First-principles data

compound & symmetry & case & method & remark & result & experiment \\
\hline
ReNb2WS8 & #25 & -3% biaxial strain in the (001) plane & GFN1-xTB (tight binding) & doubtful: it relaxed to a cell whose proportions differ from the given one's by over 8% & near-Fermi-level density of states (DOS, window half-width ≈ 0.4 eV) 0.422 states/eV per atom; E_strain 13.84 meV per atom; half-trace of the in-plane stress tensor (compression negative) -5.173 GPa & - \\
KSbV2O8 & #148 & - & DFT (PBE) & without LO-TO splitting & top zone-centre optical mode 1002 cm-1 & - \\
La2Ag2Si3O10 & #139 & - & DFT (PBE) & - & mh* (harmonic average over directions) 1.957 m_e & - \\
Y3Ni13B2 & P6/mmm & +0.5% biaxial strain in the (0001) plane & DFT (PBEsol) & - & near-Fermi-level density of states (DOS, window half-width ≈ 0.4 eV) 0.785 states/eV per atom; spin polarization around the Fermi energy -12.14 %; maximum atom-resolved spin moment 0.203 μB; E_strain 0.547 meV per atom; half-trace of the in-plane stress tensor (compression negative) 1.506 GPa & - \\
CaF2 & #26 & +3.38% shear strain between [100] and [010] & r2SCAN meta-GGA & - & calculated band gap Eg 7.02 eV & unstrained CaF2 (Fm-3m): band gap 12.0 eV \\
ZnCd2CuO4 & #6 & - & DFT (PBE) & - & near-Fermi-level density of states (DOS, window half-width ≈ 0.2 eV) 0.420 states/eV per atom; spin polarization around the Fermi energy -89.34 %; maximum atom-resolved spin moment 0.582 μB & - \\
In6Se5S & - & sheet, -1% biaxial strain in its plane & r2SCAN meta-GGA & - & average nearest-neighbor distance 2.611 Å; out-of-plane distance between the outermost atoms 5.420 Å; minimum distance from S to its nearest neighbors 2.529 Å; longest S–neighbour distance in the first coordination sphere 2.540 Å & - \\
ordered Mg0.5Zn0.5O & #187 & +0.8% uniaxial strain along [0001] & DFT (PBEsol) & - & E_strain 0.313 meV per atom; stress along the uniaxial loading direction (positive for tension) 1.247 GPa & - \\